First-principles data

crystal & symmetry & functional & result & observed \\
\hline
cubic rhenium(VI) oxide & - & PET-MAD-S 1.6 (machine-learned potential) & GH 130.9 GPa; Young's modulus E in the Hill approximation 335.3 GPa; C11 619.4 GPa; C12 72.98 GPa; C44 76.02 GPa; Poisson's ratio (Voigt–Reuss–Hill average) 0.281 & shear modulus = 110.4 GPa (cubic, 300 K, Hill average from single-crystal elastic constants, ultrasonic pulse), C11 = 570 GPa (ReO3 type, single crystal, 303 K, free vibration resonance), C12 = 7 GPa (ReO3 type, single crystal, 303 K, free vibration resonance), C44 = 68 GPa (ReO3 type, single crystal, 303 K, free vibration resonance), Poisson's ratio = 0.212 (cubic, 300 K, Hill average from single-crystal elastic constants, ultrasonic pulse) \\
BaPbZr2O6 & P4/mmm & DFT (PBEsol) & GH 87.48 GPa; Young's modulus E in the Hill approximation 223.3 GPa; C11 318.9 GPa; C12 92.17 GPa; C13 87.34 GPa & - \\
LiF & Fm-3m & DFT (LDA) & GH 62.33 GPa; Young's modulus E in the Hill approximation 151.0 GPa; C11 159.8 GPa; C12 50.76 GPa; C44 68.18 GPa & shear modulus = 48.98 GPa (rock salt, 298 K, adiabatic, Hill average from single-crystal constants, ultrasonic pulse), Young's modulus = 91 GPa, C11 = 118 GPa (single crystal), C12 = 42 GPa (300 K), C44 = 62.8 GPa (cubic, single crystal, 298 K) \\
intermetallic Fe3In & Pm-3m & PET-OMat-S (machine-learned potential) & GH 53.70 GPa; Young's modulus E in the Hill approximation 140.8 GPa; C11 152.4 GPa; C12 109.6 GPa; C44 97.59 GPa; Poisson's ratio (Voigt–Reuss–Hill average) 0.311 & - \\
Cd2AsBr & P3m1 & SevenNet-0 (machine-learned potential) & GH 3.97 GPa; Young's modulus E in the Hill approximation 10.71 GPa; C11 44.55 GPa; C12 29.10 GPa; C13 9.67 GPa; C33 4.21 GPa & - \\
fluorite-type CoSi2 & Fm-3m & MACE-MPA-0 (machine-learned potential) & GH 72.91 GPa; Young's modulus E in the Hill approximation 194.3 GPa; C11 240.9 GPa; C12 170.0 GPa; C44 117.6 GPa & Young's modulus = 160 GPa, C11 = 225 GPa (single crystal, 298 K, ultrasonic), C12 = 138 GPa (single crystal, 298 K, ultrasonic), C44 = 84 GPa (single crystal, 298 K, ultrasonic) \\
rock-salt cadmium(II) selenide & - & PET-OMAD-S (machine-learned potential) & GH 30.33 GPa; Young's modulus E in the Hill approximation 78.92 GPa; C11 123.9 GPa; C12 37.20 GPa; C44 23.80 GPa; Poisson's ratio (Voigt–Reuss–Hill average) 0.301 & CdSe (P63mc): shear modulus = 15.3 GPa, Young's modulus = 42.17 GPa (polycrystal, 295 K, from pulse-echo speeds of sound), Poisson's ratio = 0.38 (polycrystal, 295 K, from pulse-echo speeds of sound) \\
Ga3AlN4 & R-3m & MACE-MPA-0 (machine-learned potential) & GH 122.2 GPa; Young's modulus E in the Hill approximation 307.4 GPa; C11 421.0 GPa; C12 127.7 GPa; C13 85.55 GPa; C33 464.3 GPa & - \\